Computed values

Calculations on SiSn in P-6m2 with DFT (PBEsol) (remark: doubtful: the gap is so narrow that the bands may be crossed or inverted) yield a calculated band-gap energy of 0.07 eV.
Calculations on GeSiC2 in R3m ((0001) in-plane biaxial strain of +1%) with DFT (PBEsol) yield a calculated band-gap energy of 0.37 eV.
With GW (G0W0@PBE), we obtain for wurtzite BeTe a calculated band-gap energy of 3.06 eV. As measured, BeTe (F-43m) has a band gap of 2.8 eV.
With PBE0@PBE, we obtain for brucite MgH2O2 in P-3m1 (+1.2% shear strain between [11-20] and [1-100]) a calculated band-gap energy of 7.26 eV.
Calculations on C in R-3m (-3% biaxial strain in the (0001) plane) with rev-vdW-DF2 yield a calculated band-gap energy of 0.00 eV. In the lab, unstrained C (phase not stated) shows a band gap of 5.5 eV (indirect).
Calculations on wurtzite AlN in P63mc (+2% biaxial strain in the (0001) plane) with DFT-LDA yield a calculated band-gap energy of 3.95 eV. In the lab, unstrained AlN (wurtzite, P63mc) shows a band gap of 6.23 eV.
With B3LYP, we obtain for rhombohedral GeTe (at 3 GPa) (remark: doubtful: the step to a band edge, which was taken from another method's bands, may not hold here) a calculated band-gap energy of 0.87 eV. Experimentally, GeTe (R3m) at ambient pressure has an optical gap of 0.8 eV (crystalline, approximate absorption edge, probably Burstein-shifted above the true gap).
With DFT-LDA, we obtain for BP in P-6m2 a calculated band-gap energy of 0.55 eV. When BP (F-43m) is measured, the band gap is 2.0 eV (298 K).
With DFT (PBEsol), we obtain for rutile SnO2 in P42/mnm (+0.75% biaxial strain in the (001) plane) a calculated band-gap energy of 0.77 eV. In experiments on unstrained SnO2 (P42/mnm), the band gap is 3.6 eV (300 K, optical).
With mBJ, we obtain for ScInN2 in P-4m2 (-1% biaxial strain in the (001) plane) a calculated band-gap energy of 2.37 eV.
Calculations on cubic perovskite CsCaF3 with GW (G0W0@LDA) yield a calculated band-gap energy of 10.55 eV.
With PBE+D3, we obtain for fluorite CaF2 a calculated band-gap energy of 7.19 eV. In the lab, it shows a band gap of 12.1 eV.
Calculations on CsCl-type CaTl in Pm-3m with DFT (r2SCAN) yield a calculated band-gap energy of 0.00 eV.
With AM05, we obtain for ε-Ti2N in P42/mnm a calculated band-gap energy of 0.00 eV.
With optB88-vdW, we obtain for LaCu2 in P6/mmm (at 5 GPa) a calculated band-gap energy of 0.00 eV.
With DFT-LDA, we obtain for Rb2PtS2 in Immm a calculated band-gap energy of 1.10 eV.